Simulation summary

- Ni5CuAl4 (space group P4/mmm): PBEsol volume 11.5 Å³ per atom
- ordered Bi2S1.5Te1.5 (space group Cm), biaxially strained by +1.5% in the (0001) plane: rev-vdW-DF2 (remark: doubtful: it relaxed to a cell whose proportions differ from the given one's by over 8%) computed band gap 0.26 eV; vs expt.: unstrained Bi2S1.5Te1.5 (alloy, R-3m): band gap = 0.2 eV (ARPES at 10-80 K)
- Zr2V2C3N (space group R-3m): HSE06 density of states within about 0.2 eV of the Fermi energy 0.196 states/eV per atom, modulus of rigidity (Hill average) 192.4 GPa, isotropic Young's modulus in the Voigt–Reuss–Hill (VRH) scheme 470.4 GPa, C11 526.2 GPa, C12 154.7 GPa, C13 164.6 GPa
- Hf2VS6 (space group R-3), at 2 GPa: AM05+SOC (remark: doubtful) density of states within about 0.2 eV of the Fermi energy 0.494 states/eV per atom
- NdAuAl (space group P-62m), in the unit cell of NdCuAl: LDA+U+SOC computed band gap 0.00 eV
- TiTaMo4 (space group Cmmm): HSE06 (remark: doubtful: it includes the strain energy of another functional's geometry) formation energy -0.17 eV per atom
- Rb2AgBiBr6 (space group Fm-3m), +1% uniaxial strain along [111]: r²SCAN unit-cell edge length a 11.29 Å, volumetric mass density 4.467 g/cc, avg. NN distance r_NN 3.036 Å, shortest bond length from Ag to its first coordination sphere 2.795 Å, maximum distance from Ag to its first-shell neighbors 2.795 Å, mean lateral strain ε_lat -0.372 %
- Mn5Cu (space group Cmmm): r²SCAN transverse sound velocity v_t of the polycrystalline aggregate 2.744 km/s, Debye characteristic temperature from elastic data 375.6 K
- VTe2 (space group R3m), under 1.5 GPa pressure: r2SCAN+D3(BJ) density of states within about 0.2 eV of the Fermi energy 0.307 states/eV per atom, average Fermi velocity 2.088 10⁵ m/s, DOS spin polarization near E_F 50.86 %, largest atomic spin magnetic moment 1.179 μ_B
- Cu2MnSiSSe3 (space group Cm): PBEsol minimum optical phonon frequency ω_min at the Γ point (imaginary modes negative) 49.81 cm-1
- BeCd5Te6 (space group P3m1), +1.2% biaxial strain in the (11-20) plane: PBEsol average electron effective mass 0.08 m0
- Mn2GeI6 (space group P-31m): LDA minimum optical phonon frequency ω_min at the Γ point (imaginary modes negative) 47.56 cm-1
- HfWAg (space group P4/nmm): PBEsol volume 17.5 Å³ per atom
- CO2 (space group Pbcn), under 1 GPa pressure: r2SCAN+D4 computed E_g (direct) 7.264 eV
- Pb4SSeTe2 (space group Imm2): LDA (remark: doubtful: it includes the strain energy of another functional's geometry) formation energy -0.46 eV per atom
- Sc5PdZn4 (space group P4/mmm): r²SCAN formation energy -0.53 eV per atom
- U3O8 (space group Cmcm): BEEF-vdW largest atomic spin magnetic moment 0.854 μ_B
- Nb2PtAl3 (space group R-3m): MACE-MPA-0 (machine-learned potential) C44 84.26 GPa, Poisson's ratio (Hill) 0.263, longitudinal acoustic velocity (polycrystalline average) 5.734 km/s, transverse sound velocity v_t of the polycrystalline aggregate 3.253 km/s, Debye characteristic temperature from elastic data 429.9 K
- PbN3Cl (space group P21/m): r²SCAN (remark: doubtful) hole effective mass (harmonic mean over directions) 0.845 m0
- MgZnSc4Se8 (space group F-43m), biaxially strained by +0.5% in the (001) plane: r²SCAN strain energy 0.257 meV/atom, ⟨σ_∥⟩ (tension positive) 0.393 GPa
- TiPdNi4 (space group F-43m), under uniaxial strain of +2.4% in the [001] direction, other dimensions fixed: vdW-DF2 density of states within about 0.2 eV of the Fermi energy 1.198 states/eV per atom, strain energy 5.111 meV/atom, uniaxial stress σ (positive in tension) 5.170 GPa
- Cs3O4F (space group I4/mmm): r²SCAN volumetric mass density 4.123 g/cc, avg. NN distance r_NN 2.131 Å, unit-cell edge length a 4.328 Å, lattice constant c 20.71 Å, average distance from the Cs site to its first coordination shell 3.103 Å
- Mg3RuPd2InGa2 (space group Amm2): PBEsol minimum optical phonon frequency ω_min at the Γ point (imaginary modes negative) 82.15 cm-1
- Zr3Se (space group Cmcm), in the unit cell of Ti3Se: r²SCAN avg. NN distance r_NN 2.589 Å, average distance from the Zr site to its first coordination shell 2.845 Å
- CuCo5 (space group Cmmm): optB88-vdW density of states within about 0.2 eV of the Fermi energy 1.040 states/eV per atom, DOS spin polarization near E_F -69.67 %, largest atomic spin magnetic moment 1.664 μ_B
- Pd5Cu (space group Cmmm), +1.5% biaxial (001) strain at constant perpendicular cell length: PET-OMAD-S (machine-learned potential) strain energy 7.199 meV/atom, ⟨σ_∥⟩ (tension positive) 5.348 GPa
- Mn2Cr3GaS8 (space group R-3m): MACE-MPA-0 (machine-learned potential) (remark: not the ground state) formation energy -0.67 eV per atom
- Ti3Ga4 (space group Immm), +1% uniaxial strain along [100]: PBEsol density of states within about 0.2 eV of the Fermi energy 0.518 states/eV per atom, strain energy 0.398 meV/atom, uniaxial stress σ (positive in tension) 1.238 GPa
- RuPt2AgRh4 (space group R-3m): PBEsol density of states within about 0.2 eV of the Fermi energy 1.370 states/eV per atom, DOS spin polarization near E_F -7.06 %, largest atomic spin magnetic moment 1.137 μ_B
- Ti3Ni4 (space group I4/mmm), in the unit cell of Ti3Pd4: PBEsol C33 94.42 GPa, C44 45.04 GPa, Poisson's ratio (Hill) 0.217, longitudinal acoustic velocity (polycrystalline average) 4.214 km/s, transverse sound velocity v_t of the polycrystalline aggregate 2.533 km/s, Debye characteristic temperature from elastic data 337.0 K
- ScNiPd3In (space group R3m): PBEsol minimum optical phonon frequency ω_min at the Γ point (imaginary modes negative) -59.93 cm-1
- Ba4AsCl5 (space group Immm): DD-r2SCANH computed band gap 3.12 eV